DFT results

BaIrPb (No. 129) was studied in PET-OMat-S (machine-learned potential) (remark: doubtful: it relaxed to a cell whose proportions differ from the given one's by over 8%), where its volume per atom equals 31 Å³ per atom.
C₁₀H₇Sb₃ (No. 2) was studied in r²SCAN+D3(BJ), where its volume per atom equals 15 Å³ per atom.
Ta₅Mn₄Fe (No. 123) was studied in GGA-PBEsol, where its volume per atom equals 14 Å³ per atom.
Within PET-MAD-S 1.6+D3(BJ) (machine-learned potential), Bi2Si3O9 (P63/m) is found to have a volume per atom of 14 Å³ per atom.
Co₂PtTiGe (No. 38) (under 6 GPa pressure) was studied in MACE-MPA-0 (machine-learned potential) (remark: doubtful: it relaxed to a cell whose proportions differ from the given one's by over 8%), where its volume per atom equals 15 Å³ per atom.
Within rVV10, C₉H₅N (No. 2) (under 2 GPa pressure) is found to have a volume per atom of 10 Å³ per atom. In the lab, C9H5N (P-1) at ambient pressure shows a volume of 11.57 Å³/atom (173 K, diffraction).
NbPd₂Au (No. 166) was studied in r²SCAN, where its volume per atom equals 16 Å³ per atom.
Within EAM (force field), PtPd3Ni4 (I4/mmm) (-1.5% biaxial strain in the (001) plane) is found to have a volume per atom of 13 Å³ per atom.